Simulation summary

| Crystal | Symmetry | Case | Functional | Remark | Result | experiment |
|---|---|---|---|---|---|---|
| L12 FeNi₃ | - | - | DFT (PBEsol) | - | bulk modulus 225 GPa | - |
| barium magnesium tetrafluoride | Cmc2₁ | - | revPBE+D3 | - | bulk modulus 55 GPa | bulk modulus = 60.65 GPa (orthorhombic, 293 K, adiabatic, Hill average of measured single-crystal constants, ultrasonic pulse) |
| cubic spinel cadmium dichromium tetraoxide | - | - | DFT-LDA | - | volume per atom 11 Å3/atom | volume = 11.34 Å³/atom (diffraction) |
| cesium bismuth selenide (CsBi₃Se₅) | Pnma | - | MS2 | - | unit-cell edge length a 22.977 angstrom; b-axis lattice constant 4.158 angstrom; c 12.396 angstrom | a = 22.74, b = 4.171, c = 12.472 Å (293 K, diffraction, on the paper's own axes) |
| body-centered cubic elemental potassium | - | - | revPBE | - | bulk modulus 3 GPa | bulk modulus = 3.2 GPa (isothermal) |
| γ′-trinickel aluminide | Pm3̄m | - | HSEsol | - | unit-cell edge length a 3.507 angstrom | a = 3.572 Å (AuCu3 I type (L1_2)) |
| CsYTe3O8 | R-3 | on the r2SCAN structure | G0W0 from PBE | - | calculated band gap 5.1 eV | - |
| Tl2Cu2SnS4 | Ibam | - | LAK | - | formation energy from the elements -0.5 eV per atom | - |
| mixed-valence perovskite CsAuCl₃ | - | - | HSE06+D3 | - | calculated E_g (direct) 1.43 eV | - |
| CaTi2O4-type magnesium chromite | - | - | r2SCAN+U, at 300 K with vibrations | - | volume per atom 9 Å3/atom | MgCr2O4 (Fd-3m): volume = 10.33 Å³/atom (diffraction) |
| rubidium tin bromide (RbSn₂Br₅) | I4/mcm | - | HSEsol | - | volume per atom 32 Å3/atom | - |
| 2H-stannic sulfide | P3̄m1 | - | vdW-DF-cx, Reuss's bound, as under hydrostatic pressure | - | bulk modulus 24 GPa | bulk modulus = 27.9 GPa |
| nickel(II) chromite | Fd3̄m | - | MS2 | - | net magnetic moment μ 0.0 Bohr magnetons per atom | saturation moment per atom = 0.043 μB (spinel) |
| orthoferrite samarium ferrite | - | - | B3LYP | 4f levels left out | calculated band gap 3.5 eV | optical gap = 2.06 eV |
| CsNbB2O6 | Pmn21 | - | r2SCAN+D3 | - | formation energy from the elements -2.7 eV per atom | - |
| cesium indium chloride (CsInCl₃) | I4/m | on the r2SCAN+rVV10 structure | DD-RSH-CAM with spin-orbit coupling | - | calculated band gap 3.6 eV | optical gap = 2.9 eV (charge-ordered distorted double perovskite, 300 K, optical absorbance in diamond anvil cell) |
| cubic barium metastannate | - | - | vdW-DF2 | - | bulk modulus 117 GPa | bulk modulus = 145.87 GPa (cubic, ceramic, 298 K, about 95% dense, derived from measured E and G) |
| C15 ZrV₂ | - | - | optB86b-vdW | - | volume per atom 16 Å3/atom | volume = 17.15 Å³/atom (diffraction) |
| B2 thallium monobromide | - | - | rVV10 | - | elastic tensor component C33 43.5 GPa; elastic tensor component C44 9.6 GPa; elastic tensor component C66 9.6 GPa | C44 = 7.57 GPa (cubic, single crystal, 298 K) |
| layered lithium cobalt dioxide | - | - | r2SCAN0 | - | isotropic shear modulus 116 GPa; Young's modulus (isotropic average) 285 GPa; Poisson coefficient ν in the isotropic approximation 0.233; elastic tensor component C11 453 GPa; elastic tensor component C12 114 GPa; elastic tensor component C13 66.1 GPa | shear modulus = 80 GPa (pulse-echo ultrasound), Young's modulus = 191 GPa (nanoindentation), Poisson's ratio = 0.24 (pulse-echo ultrasound) |
| B1 chromium(III) nitride | - | - | PBE+U | - | Cr spin moment 2.50 μB | ordered moment = 2.4 μB (for Cr, in the orthorhombic phase below the Néel point, by neutron diffraction) |
| BiVO₂(SeO₃)₂ | P2₁/c | - | RPBE | it relaxed far from the starting structure | volume per atom 21 Å3/atom | volume = 13.71 Å³/atom (293 K, diffraction) |
| orthorhombic terbium manganite | - | - | r2SCAN+D4 | - | volume per atom 11 Å3/atom | volume = 11.43 Å³/atom (diffraction) |
| LBO (LiB3O5) | Pna21 | - | vdW-DF2 | - | formation energy from the elements -2.6 eV per atom | formation enthalpy = -2335.9 kJ/mol (orthorhombic, 298 K) |
| fluorite-type strontium dichloride | - | - | vdW-DF3-opt2 | without LO-TO splitting | highest optical phonon frequency at Γ 186 cm-1 | - |
| A15 V₃Sn | Pm3̄n | - | r2SCAN+rVV10 | - | formation energy from the elements -0.2 eV per atom | formation enthalpy = -66.9 kJ/mol, or -0.173 eV/atom (cubic, 298 K) |
| c-boron nitride | - | - | hybrid DFT (HSE06) | - | calculated band gap 5.8 eV | band gap = 6.4 eV (cubic) |
| inverse spinel NiFe2O4 | Imma | - | revPBE | without LO-TO splitting | highest optical phonon frequency at Γ 584 cm-1 | NiFe2O4 (inverse spinel, Fd-3m): highest zone-centre phonon = 704 cm⁻¹ (single crystal, 300 K, polarized Raman spectroscopy) |
| A15 trichromium silicide | - | - | DFT (PBEsol) | - | Cr spin moment 0.00 μB | - |
| inverse spinel cobalt ferrite | Imma | - | r2SCAN0 | - | net magnetic moment μ 0.4 Bohr magnetons per atom | CoFe2O4 (inverse spinel, Fd-3m): saturation moment per atom = 0.514 μB |
| wulfenite (PbMoO4) | I41/a | - | DFT (PBE) | - | highest zone-center phonon frequency with LO-TO splitting 862 cm-1 | - |
| B33 HfPt | Cmcm | - | DFT (PBEsol) | - | unit-cell edge length a 3.349 angstrom; b-axis lattice constant 10.235 angstrom; c 4.263 angstrom | - |